Calculated properties

Formula; Symmetry; System; Functional; Remark; Result; expt.
titanium (Ti); Im-3m; -; r2SCAN meta-GGA; -; "density of states within about 0.2 eV of the Fermi level 1.951 states/eV per atom; mean Fermi velocity 3.315 10⁵ m/s"; -
ZrSn3S3Se5; P3m1; -; r2SCAN+rVV10; -; electron effective mass 0.45 m_e; -
GeInSbTe4; -; 2D form; DFT-LDA; doubtful; electron affinity 5.09 eV; -
W3MoS8; Imm2; +2% uniaxial strain along [100], other dimensions held; MACE-MPA-0+D3(BJ) (machine-learned potential); -; "energy relative to the unstrained cell 5.839 meV/atom; uniaxial stress, positive in tension 5.045 GPa"; -
Os; P63/mmc; at 2.5 GPa; DFT (PBEsol); -; "lattice constant a 2.724 Å; lattice constant c 4.304 Å; density 22.84 g/cm³; mean distance to the nearest neighbour 2.665 Å; shortest distance from Os to its first shell of neighbours 2.665 Å; longest distance from Os to its first shell of neighbours 2.724 Å"; Os (hcp, P63/mmc) at ambient pressure: a = 2.74, c = 4.32 Å (298 K), density 22.48 g/cm³ (298 K)
CaVAsO6; Cm; +1% biaxial strain in the (001) plane, other dimensions held; mBJ; doubtful; electron effective mass 8.06 m_e; -
cubic potassium hexabromostannate; Fm-3m; -; HSE06@PBE; -; calculated band gap 2.12 eV; -
LiFeNbO4; Imma; -1.2% uniaxial strain along [100]; PET-OMat-S (machine-learned potential); -; "energy relative to the unstrained cell 0.482 meV/atom; uniaxial stress, positive in tension -1.089 GPa"; -
perovskite KTO; -; -; DFT (PBEsol); -; "density 7.033 g/cm³; mean distance to the nearest neighbour 2.158 Å; lattice constant a 3.985 Å; mean distance from the K site to its 6 nearest neighbours 2.818 Å"; density 7.012 g/cm³ (cubic perovskite), a = 3.989 Å (single crystal)
InBAsSb; Pmm2; -0.5% biaxial strain in the (001) plane; DFT (PBEsol); -; calculated band gap 0.00 eV; -
gallium telluride (GaTe); -; 2D form; DFT (PBE); -; ionization potential 5.30 eV; -
CuFeSeTe; Pmm2; +1.6% equibiaxial strain in (001); rev-vdW-DF2; -; "lattice constant a 3.945 Å; lattice constant b 3.947 Å; lattice constant c 5.625 Å; density 6.179 g/cm³; mean distance to the nearest neighbour 2.466 Å; shortest distance from Se to its first shell of neighbours 2.422 Å"; -
Mo2S3Te; -; sheet, -1.5% biaxial strain in its plane; HSE06@PBE; -; electron affinity 3.48 eV; -
Li2Au3Cl6; C2/m; -; DFT (PBE); -; mean distance from the Cl site to its first shell of neighbours 2.398 Å; -
rubidium cobalt oxide Rb2Co3O4; C2/c; -; PBE+U; -; largest spin moment on one atom 2.620 μB; -
WZ indium arsenide; -; -; DFT (PBE); -; volume 29.8 Å³/atom; InAs (F-43m): volume 27.79 Å³/atom (diffraction)
hafnium zirconium nitride HfZrN2; P-3m1; [11-20] axis strained uniaxially by +1.5%; DFT-LDA; -; volume 11.5 Å³/atom; -
K2TaNbO6; Pm; -2.25% biaxial strain in the (001) plane; PET-MAD-S 1.6 (machine-learned potential); -; "energy relative to the unstrained cell 9.875 meV/atom; mean in-plane stress, positive in tension -5.788 GPa"; -
platinum palladium nickel silicide PtPd2Ni3Si3; Amm2; +1.6% equibiaxial strain in (010); DFT (PBE); -; "density of states within about 0.2 eV of the Fermi level 0.259 states/eV per atom; energy relative to the unstrained cell 4.067 meV/atom; mean in-plane stress, positive in tension 3.147 GPa"; -
titanium manganese indium phosphide Ti3Mn3InP; Amm2; -; r2SCAN meta-GGA; doubtful; "density of states within about 0.2 eV of the Fermi level 0.704 states/eV per atom; spin polarisation near the Fermi level -26.07 %; largest spin moment on one atom 2.634 μB"; -
barium lanthanum niobium oxide Ba2LaNbO6; C2/m; -3.6% equibiaxial strain in (001); DFT (PBEsol); without LO-TO splitting; highest zone-center phonon 771 cm-1; -
scandium gallium nitride ScGaN2; R-3m; -; DFT (PBEsol); -; "density 5.770 g/cm³; mean distance to the nearest neighbour 2.162 Å; lattice constant a 3.105 Å; lattice constant c 14.75 Å; mean distance from the Ga site to its 6 nearest neighbours 2.149 Å"; -
InSbTe3; Immm; at a pressure of 4 GPa; DFT (PBE); -; "lattice constant a 4.293 Å; lattice constant b 6.133 Å; lattice constant c 22.45 Å; density 6.959 g/cm³; mean distance to the nearest neighbour 3.021 Å; shortest distance from Te to its first shell of neighbours 2.975 Å"; -
NaSr2AsI2; P-6m2; -; rSCAN; -; hole mass (harmonic mean over directions) 1.125 m_e; -